Simulation summary

r2SCAN meta-GGA gives a sheet of VS2 (on the lattice of VSe2) (remark: doubtful) a largest spin moment on one atom of 1.187 μB.

DFT (PBEsol) gives LiMnRhO4 (Imma) (-1% uniaxial strain along [100]) a largest spin moment on one atom of 2.439 μB, an energy relative to the unstrained cell of 0.640 meV/atom and a uniaxial stress, positive in tension of -1.913 GPa.

DFT (PBEsol) gives FeCl3 (Pm-3m) (at 6 GPa) a largest spin moment on one atom of 3.425 μB. In experiments on FeCl3 (R-3) at ambient pressure, the ordered moment is 4.3 μB (for Fe, 4.2 K).

RPBE predicts that tetragonal intermetallic Eu2CdZn (P4/mmm) (pressure: 2 GPa) has a largest spin moment on one atom of 6.960 μB.

DFT (PBEsol) predicts that La2Co2O3Se2 (I4/mmm) (spins alternating (101) planes) has a largest spin moment on one atom of 1.527 μB. Experiment gives La2Co2O3Se2 (I4/mmm) an ordered moment of 3.5 μB (for Co, at 10 K, by neutron diffraction, on a powder).

PBE+U predicts that cubic Ba2CrSbO6 (Fm-3m) has a largest spin moment on one atom of 2.890 μB.

r2SCAN meta-GGA gives CrBr3 (R-3) a largest spin moment on one atom of 2.975 μB. In the lab, it shows an ordered moment of 2.74 μB (for Cr, extrapolated to 0 K, by neutron diffraction, on a powder).

PBE+U gives orthorhombic GdNi5As3 (gadolinium nickel arsenide) (Cmcm) a largest spin moment on one atom of 6.940 μB.